Simulation summary

SrAg2Sn2 (103) surface (space group I4/mmm) by DFT-r2SCAN => surface energy σ 0.60 J m⁻²
Li3CuAg4 (space group I4/mmm), (100) surface by the study of adsorption in HSE06 (starting from r2SCAN's structures) => ΔE_ads(COOH) at the HSE06 level -0.98 eV, adsorption energy of COOH relative to that of HCOO at the HSE06 level 1.443 eV, ΔE_ads(HCOO) at the HSE06 level -2.42 eV
Y4Zr3O12 (space group P-1) by DFT-r2SCAN => single-particle level of the hole polaron measured from the VBM 2.06 eV, STH binding energy 0.742 eV
chalcopyrite-type ZnSiP2 by HSE06+D3 => E_f -0.38 eV/atom; vs expt.: formation enthalpy = -123.9 kJ/mol
InAl7N8 (space group Cm) by DFT-r2SCAN => shear modulus of elasticity 117 GPa, E 293 GPa
kesterite-type Cu2ZnSnSe4 by DFT-HSE06 => calculated minimum direct band gap 0.81 eV, calculated band gap with SOC 0.73 eV; vs expt.: band gap = 1.05 eV (single crystal, electrolyte electroreflectance), band gap = 0.95 eV (tetragonal (kesterite or stannite), 300 K, spectroscopic ellipsometry)
Bi8MoSb3S16Br4 (space group P-1) by r2SCAN+rVV10 => bulk elastic modulus 45 GPa
Zr2V2FeCo (space group P21/m) by DFT-r2SCAN => maximum local magnetic moment 2.33 μB, magnetization 0.00 T, Fermi-level spin polarization magnitude 0.00 %, FM stabilisation energy against the most favourable competing order -20 meV per magnetic atom
Y4C7 (space group P21/c) by r2SCAN+rVV10 => bulk elastic modulus 124 GPa
HfTi3N4 (space group Pm-3m) by DFT-r2SCAN => degree of elongation of the equilibrium particle shape 1, particle flatness (Wulff model) 1, fractional area of the dominant set of symmetry-equivalent faces on the Wulff polyhedron 100 %, mean specific surface energy of the Wulff polyhedron 1.517 J m⁻², 5 nm particle formation energy -1.770 eV/atom
HfVO4 (space group C2/m) by DFT-HSE06 (remark: the magnetic order is undecided) => maximum local magnetic moment 0.72 μB, magnetization 0.00 T, FM stabilisation energy against the most favourable competing order 0.0 meV per magnetic atom
CeAgAs2 (space group P4/nmm) by r2SCAN+rVV10 (remark: the magnetic order is undecided) => net spin moment 0.18 μB per atom; vs expt.: CeAgAs2 (orthorhombic ordered variant of HfCuSi2 type, Pbcm): saturation moment per atom = 0.3 μB (single crystal, in a saturating field, 2 K, isothermal magnetisation)
HfZr3N2 (space group Amm2), neutral N vacancy, N-rich by DFT-r2SCAN => formation enthalpy 4.11 eV
Cd4Ta2O9 (space group P-3c1) by DFT-r2SCAN => mean specific surface energy of the Wulff polyhedron 0.93 J m⁻², fractional area of the dominant set of symmetry-equivalent faces on the Wulff polyhedron 37 %, particle flatness (Wulff model) 1.265, degree of elongation of the equilibrium particle shape 1, degree of sphericity of the equilibrium crystal habit 0.89, 5 nm particle formation energy -2.061 eV/atom
Mg3MnO4 (space group R-3m), ion: Mg, by: vacancy, directions: 1 by r2SCAN+U (on a learned potential's structures, which DFT didn't relax again where its forces were small, with any size correction from that potential's own relaxations) => Mg vacancy migration barrier along the lowest-energy path 1.917 eV
CaMn4Al8 (space group I4/mmm) by DFT-r2SCAN => theoretical density 3.81 g/cm^3, signed distance to the hull of all other phases (positive above) 16 meV per atom, atomization energy per atom 3.66 eV/atom, total density of states (TDOS) at E_F 0.44 per eV per atom